DFT results

Q: What does PBE give for Fe4Co3Ni (P4/mmm) (+0.5% uniaxial strain along [110])?
A: The magnetization M is 2.16 μ_B/atom.

Task: estimate the LDA result for NaAlSi (P4/nmm) (-0.5% biaxial strain in the (110) plane).
Answer: V/N 19.8 Å^3/atom
As measured, unstrained NaAlSi (P4/nmm) has a volume of 21.03 Å³/atom (diffraction).

Q: What does PBE give for Ca2TiCrO6 (P4/mmm)?
A: The formation energy is -2.72 eV atom⁻¹.

Task: estimate the PBE result for monoclinic AgBiO2 (C2/m) (remark: doubtful: it includes the strain energy of another functional's geometry).
Answer: total energy with respect to the P4mm structure -187.6 meV/atom

Task: estimate the PBE result for orthorhombic Al3PAs2 (Imm2) (remark: without LO-TO splitting).
Answer: maximum zone-center phonon frequency (no LO-TO splitting) 408 cm-1

Q: What does r2SCAN give for tetragonal NbWO5 (I4mm) (at 4 GPa)?
A: The V/N is 17.8 Å^3/atom.

Q: What does r²SCAN+D3(BJ) give for PtPb2 (P31m)?
A: The computed band-gap energy is 0.00 eV.

Q: What does MACE-MPA-0 (machine-learned potential) give for Ta6WGe7 (C2/m)?
A: The lowest optical-branch frequency at the BZ center (negative for an imaginary mode) is -56.77 cm-1.

Q: What does PBE give for rhombohedral In2MnFeO6 (R3) (remark: not the ground state)?
A: The magnetization M is 0.70 μ_B/atom.

Task: estimate the PBEsol result for tetragonal ThCu2Si2 (P4/nmm).
Answer: DOS within ~0.2 eV of E_F 0.286 states/eV per atom, shear modulus (VRH average) 69.67 GPa, E_VRH 179.4 GPa, C11 219.9 GPa, C12 79.62 GPa and C13 118.4 GPa

Task: estimate the optB88-vdW result for Cs2PtC2 (P-3m1).
Answer: V/N 29.8 Å^3/atom
Experimentally, it has a volume of 28.71 Å³/atom (diffraction).

Q: What does optB88-vdW give for monoclinic NbPtS4 (C2/m) (at 1 GPa)?
A: The DOS within ~0.2 eV of E_F is 0.626 states/eV per atom.

Task: estimate the r²SCAN+D4 result for wurtzite indium phosphide (P63mc) (+2% uniaxial strain along [0001]).
Answer: computed min. direct gap 0.986 eV
In experiments on InP (P63mc), the band gap is 1.42 eV (nanostructure, 300 K, photoluminescence).

Q: What does PBE+D3(BJ) give for trigonal W2S3Te (P3m1)?
A: The density ρ is 8.684 g/cm³, the mean NN distance is 2.465 angstrom, the cell length a is 3.231 angstrom, the length of lattice vector c is 12.51 angstrom and the average nearest-neighbor distance at the 6-coordinate W site is 2.490 angstrom.

Task: estimate the PBEsol result for monoclinic Y3Sc2GaN6 (Cm).
Answer: computed band-gap energy 0.30 eV

Q: What does PBEsol give for Na2La2Zr3O10 (I4/mmm) (at 2 GPa)?
A: The V/N is 14.2 Å^3/atom.